First-principles data

We ran hybrid DFT (HSE06) on HgK2O2 [I4/mmm] and found that its calculated smallest direct gap is 3.76 eV, its calculated band-gap energy (incl. SOC) is 3.43 eV, its D_calc is 4.73 g cm⁻³ and its decomposition energy (negative if stable) is -212 meV/atom.
We ran hybrid DFT (HSE06) on BaN3W [P2_1/c] and found that its calculated smallest direct gap is 2.33 eV.
We ran r²SCANh on MoN4Sc3 [P-1] and found that its calculated smallest direct gap is 0.54 eV, its D_calc is 5.49 g cm⁻³ and its decomposition energy (negative if stable) is -16 meV/atom.
We ran r²SCANh on BaO2Zn [P3_121] and found that its calculated smallest direct gap is 3.72 eV, its D_calc is 5.83 g cm⁻³ and its decomposition energy (negative if stable) is -12 meV/atom.
We ran hybrid DFT (HSE06) on BiAl2Se4 [P4/nnc] and found that its calculated smallest direct gap is 3.06 eV and its calculated band-gap energy (incl. SOC) is 2.13 eV.
When Ag2GaAlO4 [P-3m1] is calculated with hybrid DFT (HSE06), the calculated smallest direct gap is 3.79 eV.
We ran hybrid DFT (HSE06) on In2Se5 [C2/m] and found that its calculated smallest direct gap is 1.77 eV.
When AgAs2In3Te2 [P-4m2] is calculated with hybrid DFT (HSE06), the calculated smallest direct gap is 0.36 eV.
When orthorhombic GeMgN2 is calculated with hybrid DFT (HSE06), the calculated smallest direct gap is 4.18 eV, the D_calc is 4.43 g cm⁻³ and the decomposition energy (negative if stable) is -249 meV/atom. When it is measured, the density is 4.41 g/cm³ (X-ray density, X-ray powder diffraction). When GeMgN2 (Pna21) is measured, the band gap is 4.28 eV (film, optical transmittance).
We ran hybrid DFT (HSE06) on CuInS4Si [I-4] and found that its calculated smallest direct gap is 2.84 eV.
We ran DFT (r2SCAN) on Cd2Nb2O7 [Fd-3m] and found that its calculated smallest direct gap is 3.01 eV and its calculated band-gap energy (incl. SOC) is 2.56 eV.
We ran hybrid DFT (HSE06) on Ge2NaO6Sc pyroxene and found that its calculated smallest direct gap is 5.70 eV and its calculated band-gap energy (incl. SOC) is 5.63 eV.